[PBE0] Pb₂SnTiO₆ (No. 123): computed direct gap Eg,dir = 3.749 eV
[PBE0@PBE] Ag₂Se (No. 224), at 1.5 GPa: computed direct gap Eg,dir = 3.418 eV [expt.: Ag2Se (P212121) at ambient pressure: band gap 0.2 eV (polycrystal)]
[MACE-MPA-0 (machine-learned potential)] Ba₂ZnBi₂ (No. 72), +3% biaxial strain in the (010) plane: V/N = 40 Å^3/atom [expt.: unstrained Ba2ZnBi2 (Ibam): volume 36.96 Å³/atom (200 K, diffraction)]
[PET-MAD-S 1.6 (machine-learned potential)] HfNb (Cm): lowest q = 0 optical phonon frequency ν_opt (minus sign if imaginary) = 45.08 1/cm
[rev-vdW-DF2] Sn (Ia-3), +2% uniaxial strain along [001]: V/N = 34 Å^3/atom [expt.: unstrained Sn (I41/amd): volume 27.06 Å³/atom (298 K, diffraction)]
[TPSS] InSbS3 (C2/m) (remark: doubtful: it includes the strain energy of another functional's geometry): heat of formation = -0.4 eV atom⁻¹
[DFT (PBE)] Nb3Mn2Al13 (Cmmm): V/N = 15 Å^3/atom
[DFT (r2SCAN)] BaAlPb (No. 187): C13 = 16.81 GPa, C33 = 52.70 GPa, C44 = 25.77 GPa, Voigt-Reuss-Hill Poisson ratio ν_VRH = 0.215, longitudinal wave velocity of the polycrystalline aggregate = 3.329 km s⁻¹, aggregate shear-wave velocity VS = 2.007 km s⁻¹
[PET-MAD-S 1.6 (machine-learned potential)] Ta₅NbN₆ (No. 8), at 20 GPa: V/N = 11 Å^3/atom
[DFT (PBE)] PbSi₃C₂Ge₂ (No. 6), +2% uniaxial strain along [001]: N(E) within ~0.4 eV of EF = 0.202 states/eV per atom
[DFT (LDA)] rutile SnO₂, +0.75% biaxial strain in the (110) plane: computed direct gap Eg,dir = 0.772 eV [expt.: SnO2 (P42/mnm): band gap 3.6 eV (n-type)]
[PET-OMat-S (machine-learned potential)] Ag₄AuCuSn₂ (No. 38): lowest q = 0 optical phonon frequency ν_opt (minus sign if imaginary) = 28.58 1/cm
[DFT (r2SCAN)] orthorhombic CsPbBr₃ (remark: doubtful: it includes the strain energy of another functional's geometry): heat of formation = -1.6 eV atom⁻¹
[PBE0] ScAlO₃ (No. 161), at 7.5 GPa: computed energy gap = 7.5 eV
[DFT (PBE)] orthorhombic MoB, at 10 GPa: N(E) within ~0.2 eV of EF = 0.433 states/eV per atom, avg. Fermi velocity vF = 5.902 10⁵ m/s
[DFT (PBEsol)] YLuO₃ (No. 156), on the lattice of LaLuO3 (remark: without LO-TO splitting): highest phonon wavenumber at q = 0 (without LO–TO splitting) = 477 1/cm